Q: What does DFT-r2SCAN give for PdNb6Ta [Pm-3, #200]?
A: The formation energy is -0.1 eV/atom.

Q: What does r2SCAN+rVV10 give for Ga4InI5 [Immm, #71]?
A: The formation energy is -0.3 eV/atom.

Q: What does r2SCAN+rVV10 give for (NH4)2Nd2(CO3)(C2O4)3·2H2O [P-1, #2]?
A: The formation energy is -1.4 eV/atom.

Task: estimate the DFT-r2SCAN result for YBi2PuO8 [C2/m].
Answer: formation energy -2.2 eV/atom

Q: What does r2SCAN+rVV10 give for PuLaNIBr2 [C2/m, #12]?
A: The formation energy is -1.9 eV/atom.

Q: What does DFT-r2SCAN give for InRhNiLa [Pmma, #51]?
A: The formation energy is -0.6 eV/atom.

Task: estimate the DFT-r2SCAN result for AuCuMn [I4mm, #107].
Answer: formation energy -0.2 eV/atom

Q: What does r2SCAN+rVV10 give for PtLa3Sb [Pnma, #62]?
A: The formation energy is -1.1 eV/atom.

Q: What does DFT-r2SCAN give for trinickel silicide [Fm-3m, #225]?
A: The formation energy is -0.4 eV/atom.
Experimentally, Ni3Si (Pm-3m) has a formation enthalpy of -149 kJ/mol (298 K).

Q: What does DFT-r2SCAN give for Al2Zn2Ba3 [Pbcm, #57]?
A: The formation energy is -0.2 eV/atom.

Q: What does r2SCAN+rVV10 give for C14H10N2O9Zn [C2/c, #15]?
A: The formation energy is -0.6 eV/atom.

Task: estimate the DFT-r2SCAN result for Sr5PtAg2 [C2/c].
Answer: formation energy -0.4 eV/atom

Task: estimate the DFT-r2SCAN result for Ga9Zr2Sc [P4/mmm, #123].
Answer: formation energy -0.5 eV/atom

Q: What does DFT-r2SCAN give for Nb3SrO7N [Cm, #8]?
A: The formation energy is -2.7 eV/atom.

Q: What does r2SCAN+U give for Cs2Cu3FeF12 [C2/m]?
A: The formation energy is -2.3 eV/atom.

Q: What does DFT-r2SCAN give for potassium bifluoride [R-3m, #166]?
A: The formation energy is -2.4 eV/atom.
Experiment gives KHF2 (I4/mcm) a formation enthalpy of -927.8 kJ/mol (298.15 K, evaluated thermochemical table).

Q: What does DFT-r2SCAN give for Ag2MgBa [Pmmn, #59]?
A: The formation energy is -0.2 eV/atom.

Q: What does r2SCAN+rVV10 give for Li2C5O5·2H2O [C2/c]?
A: The formation energy is -1.1 eV/atom.

Q: What does DFT-r2SCAN give for Ni4Ti2ZrP4 [Pm, #6]?
A: The formation energy is -1.0 eV/atom.

Q: What does r2SCAN+rVV10 give for HfCaSe3 [P6_3/mmc, #194]?
A: The formation energy is -1.5 eV/atom.

Task: estimate the DFT-r2SCAN result for Pd9MnSb2 [P4/mmm, #123].
Answer: formation energy -0.4 eV/atom

Q: What does r2SCAN+U give for Ti2O3F [Pmn2_1, #31]?
A: The formation energy is -3.3 eV/atom.

Task: estimate the DFT-r2SCAN result for Ba8Ga7 [P213].
Answer: formation energy -0.5 eV/atom

Q: What does DFT-r2SCAN give for V4RbS8 [C2/m, #12]?
A: The formation energy is -1.2 eV/atom.

Task: estimate the DFT-r2SCAN result for α-Al11La3.
Answer: formation energy -0.4 eV/atom
When Al11La3 (Immm) is measured, the formation enthalpy is -574 kJ/mol (give or take 0.021, by direct calorimetry).

Task: estimate the DFT-r2SCAN result for ZnCu2Ti [Fm-3m, #225].
Answer: formation energy -0.2 eV/atom

Q: What does r2SCAN+U give for LaZnNiFeO6 [Cm]?
A: The formation energy is -1.9 eV/atom.

Task: estimate the r2SCAN+rVV10 result for BaAs2S4 [P21/c].
Answer: formation energy -0.9 eV/atom

Task: estimate the DFT-r2SCAN result for MgCu3Ba2F14 [P-1, #2].
Answer: formation energy -2.8 eV/atom

Q: What does DFT-r2SCAN give for HgZrTeO6 [P-31c]?
A: The formation energy is -1.7 eV/atom.

Q: What does DFT-r2SCAN give for Ni4Ge3Si [Pm]?
A: The formation energy is -0.3 eV/atom.

Task: estimate the DFT-r2SCAN result for K3La2PrO6 [C2/m].
Answer: formation energy -2.8 eV/atom